Calculated properties

Task: estimate the LDA result for AuInCl₄ (C2/m).
Answer: calculated min. direct gap 0.788 eV

Task: estimate the r²SCAN result for LaTaO₄ (P4̄m2).
Answer: calculated min. direct gap 3.010 eV

Q: What does LDA give for WMoS₂Se₂ (Cm) (uniaxial strain ∥ [010]: +1.6%, transverse dimensions constant)?
A: The calculated min. direct gap is 1.286 eV.
Experiment gives WMoS2Se2 (alloy, P63/mmc) an optical gap of 1.74 eV (nanostructure, UV-Vis absorbance).

Q: What does AM05 give for Ca₄PdO₆ (R3̄c) ((0001) in-plane biaxial strain of -3.6%, no out-of-plane cell relaxation)?
A: The calculated min. direct gap is 1.822 eV.

Q: What does PBE give for Sc3GaN4 (P4/mmm) (+3.6% shear strain between [100] and [001])?
A: The calculated min. direct gap is 0.157 eV.

Q: What does GW (G₀W₀@PBE) give for Li₆NBr₃ (Fm3̄m) (under 8 GPa)?
A: The calculated min. direct gap is 3.888 eV.

Task: estimate the GW (G₀W₀@PBE) result for AlN (F-43m) (+2% biaxial strain in the (111) plane).
Answer: calculated min. direct gap 5.070 eV
As measured, AlN (F-43m) has a smallest direct gap of 5.93 eV (film, spectroscopic ellipsometry).

Q: What does PBEsol+U give for Li2TiWO6 (R3)?
A: The calculated min. direct gap is 2.991 eV.

Task: estimate the PBEsol result for LaBi₂O₄Cl (P4/mmm) (shear strain of +1.5% between the [110] and [001] directions).
Answer: calculated min. direct gap 1.519 eV
In the lab, unstrained LaBi2O4Cl (P21/c) shows a band gap of 2.79 eV (powder, optical absorption edge).

Q: What does PBE0 give for 4H diamond (C)?
A: The calculated min. direct gap is 7.583 eV.
As measured, C (diamond, Fd-3m) has a smallest direct gap of 7.5 eV (approximate).

Task: estimate the HSE06@PBE result for Cs₂Pb₂BrCl₅ (I4/mmm).
Answer: calculated min. direct gap 2.483 eV

Q: What does HSE06@PBE give for Sr₂BiTaO₆ (Pmm2) (in the unit cell of Ba₂BiTaO₆)?
A: The calculated min. direct gap is 3.221 eV.

Q: What does HSE06 give for TiSi₂O₆ (C2) (under 5 GPa)?
A: The calculated min. direct gap is 6.291 eV.

Q: What does r²SCAN give for GeSiO₄ (P2₁2₁2)?
A: The calculated min. direct gap is 3.586 eV.

Q: What does PBE0 give for CoSbS (P2₁3) (remark: doubtful: the step to a band edge, which was taken from another method's bands, may not hold here)?
A: The calculated min. direct gap is 2.265 eV.
As measured, CoSbS (Pbca) has a band gap of 0.69 eV (undoped, from high-temperature resistivity, Arrhenius fit of resistivity).

Q: What does GW (G₀W₀@PBE) give for wurtzite SiGe?
A: The calculated min. direct gap is 0.941 eV.

Task: estimate the HSE06 result for an atomically thin sheet of YOBr.
Answer: calculated min. direct gap 6.092 eV

Q: What does WC give for alpha-MgCl2 (R-3m) (+3% biaxial strain in the (0001) plane)?
A: The calculated min. direct gap is 5.048 eV.
As measured, unstrained MgCl2 (R-3m) has a band gap of 9.2 eV.

Q: What does PBE+U give for MgLa₂TiO₆ (R3̄)?
A: The calculated min. direct gap is 3.573 eV.

Q: What does mBJ give for MgInAlO₄ (R3m)?
A: The calculated min. direct gap is 4.819 eV.

Q: What does PBE0@PBE give for KO₃Br (R3m) (uniaxially strained by +0.8% along [11̄00])?
A: The calculated min. direct gap is 6.290 eV.

Q: What does HSE06@PBE give for 2H-SiC (P63mc) (started as wurtzite)?
A: The calculated min. direct gap is 5.081 eV.
Experiment gives SiC (3C, F-43m) a smallest direct gap of 5.8 eV (X5v-X1c critical point transition, assigned with band calculation, reflectivity).

Q: What does PBEsol give for baddeleyite-type TiO₂ (under 6 GPa)?
A: The calculated min. direct gap is 2.267 eV.
Experimentally, TiO2 (anatase, I41/amd) at ambient pressure has a smallest direct gap of 3.5 eV.

Task: estimate the GW (G₀W₀@LDA) result for rock-salt RbI (under 0.5 GPa).
Answer: calculated min. direct gap 5.933 eV
In experiments on RbI (rocksalt, Fm-3m) at ambient pressure, the band gap is 6.1 eV.

Q: What does r2SCAN+D4 give for wurtzite BP (P6₃mc)?
A: The calculated min. direct gap is 2.904 eV.
When BP (F-43m) is measured, the smallest direct gap is 4.25 eV (film, photo- and electroreflectance).

Q: What does HSE06@PBE give for SnS₂ (Fd3̄m) (biaxially strained by +0.5% in the (001) plane)?
A: The calculated min. direct gap is 2.063 eV.
Experiment gives unstrained SnS2 (P-3m1) a smallest direct gap of 2.88 eV (optical measurement).

Q: What does GW (G₀W₀@PBE) give for wurtzite AlP (uniaxially strained by +1% along [11̄00])?
A: The calculated min. direct gap is 3.153 eV.
Experiment gives unstrained AlP (F-43m) a smallest direct gap of 3.6 eV (298 K).

Task: estimate the PBE result for Be₃ZnSe₄ (P4̄3m).
Answer: calculated min. direct gap 2.751 eV

Task: estimate the PBEsol result for In₂GaP₃ (P3m1).
Answer: calculated min. direct gap 0.607 eV

Q: What does r²SCAN give for CuAlSSe (Cc)?
A: The calculated min. direct gap is 1.904 eV.

Task: estimate the HSE06@PBE result for ZnHgS₂ (P3m1) (in the unit cell of CdHgS₂).
Answer: calculated min. direct gap 1.009 eV

Q: What does PBE+D3 give for BiSbSe₃ (Cm)?
A: The calculated min. direct gap is 0.192 eV.